Computed values

CdSiO3 [P2_1/c, monoclinic] by revPBE+D3 => cell volume per atom 12.9 Å3/atom [experiment: volume = 12.62 Å³/atom (293 K, diffraction)]
Ca2CuO3 [Immm, orthorhombic] by HSE06+D3 (remark: in its own antiferromagnetic order) => magnetic moment 0.00 μB per atom
antifluorite K2O by hybrid DFT (HSE06) => theoretical E_gap 3.11 eV
TiCl4 [P2_1/c, monoclinic] by revTPSS (remark: it relaxed far from the starting structure) => unit-cell parameter a 11.778 Å, lattice constant b 7.717 Å, lattice parameter c 11.782 Å, lattice angle β 102.45 degrees
Nb3Se5Cl7 [P2_1/m, monoclinic] by SCAN => formation energy from the elements -1.20 eV/atom
MnB4 [P2_1/c, monoclinic] by optB86b-vdW => formation energy from the elements -0.31 eV/atom
FeCr2O4 [Fd-3m] by MS2 => spin moment at the Fe site 3.15 Bohr magnetons, spin moment at the Cr site 2.36 Bohr magnetons
EuZn2P2 [P-3m1] by DFT (r2SCAN) => unit-cell parameter a 4.059 Å, lattice parameter c 6.890 Å [experiment: a = 4.087, c = 7.007 Å (300 K, powder XRD)]
GdAg2 [I4/mmm] by r2SCAN+D3 => formation energy from the elements -0.25 eV/atom
RbPSe6 [Pca2_1, orthorhombic] by DFT (r2SCAN) => unit-cell parameter a 12.038 Å, lattice constant b 6.975 Å, lattice parameter c 11.653 Å [experiment: a = 11.776, b = 6.858, c = 11.46 Å (293 K, diffraction, on the paper's own axes)]
Hf2SnC MAX phase by r2SCAN+D3 => polycrystalline shear modulus G 96.9 GPa, polycrystalline Young's modulus E 240 GPa, effective isotropic Poisson ratio 0.237, elastic stiffness constant C11 266 GPa, elastic stiffness constant C12 67.3 GPa, elastic stiffness constant C13 109 GPa [experiment: Young's modulus = 237 GPa (211 MAX phase)]
wulfenite (PbMoO4) by PBE+D3 (remark: D3 may have made this false) => bulk modulus 65 GPa [experiment: bulk modulus = 72.4 GPa (wulfenite, single crystal, 298 K, adiabatic)]
LaRhO3 [Pnma] by r2SCAN+D3 => formation energy from the elements -2.42 eV/atom
NaSi3BO8 [P-1] by DFT (PBE) => formation energy from the elements -2.63 eV/atom
zinc-blende BN, r²SCAN-relaxed geometry by r2SCAN with independent particles and HSE06's gap, at 589 nm => optical refractive index 2.06, linear birefringence 0.000 [experiment: refractive index = 2.1 (zinc blende, 300 K, infrared); BN (hexagonal layered (hBN), P63/mmc): size of the birefringence = 0.9 (single crystal, at 250 nm, optically negative, imaging spectroscopic ellipsometry)]
Na3WO4Cl [P4/nmm, tetragonal] by RPBE => formation energy from the elements -2.04 eV/atom
NdScO3 [Pnma], on the r2SCAN structure by hybrid DFT (HSE06) (remark: 4f levels left out) => theoretical direct band gap 6.15 eV [experiment: NdScO3 (Pnma): band gap = 5.52 eV (film, ellipsometry)]
GdB6 [Pm-3m, cubic] by hybrid DFT (HSE06) => bulk modulus 182 GPa [experiment: bulk modulus = 190 GPa (single crystal, 298 K, X-ray compression)]
Li2ZnSnSe4 [Pc, monoclinic] by HSE06+D3 => theoretical direct band gap 2.70 eV [experiment: band gap = 1.87 eV (monoclinic)]
Na7Co2O6 [C2/c, monoclinic] by r2SCAN0 => spin moment at the Co site 2.84 Bohr magnetons, spin moment at the O site 0.31 Bohr magnetons
BaMn2P2 [I4/mmm, tetragonal] by RPBE => longitudinal elastic wave velocity 4.39 km/s, transverse sound velocity vt 2.64 km/s, ΘD 312 K [experiment: Debye temperature = 348 K (ThCr2Si2-type tetragonal, single crystal, calorimetric, low-temperature heat capacity)]
wurtzite ZnO [P63mc] by RPBE (remark: of the electrons alone, at long wavelengths) => optical refractive index 2.26, linear birefringence 0.0165 [experiment: refractive index = 2.02, size of the birefringence = 0.016 (hexagonal, at 589 nm)]
spinel CdFe2O4 [Fd-3m], on the r2SCAN+U structure by PBE0 => theoretical direct band gap 4.21 eV [experiment: CdFe2O4 (alloy, Fd-3m): smallest direct gap = 2.1 eV (film, 130 nm, optical absorption)]
AlB2-type UB2 by AM05 => spin moment at the U site 0.00 Bohr magnetons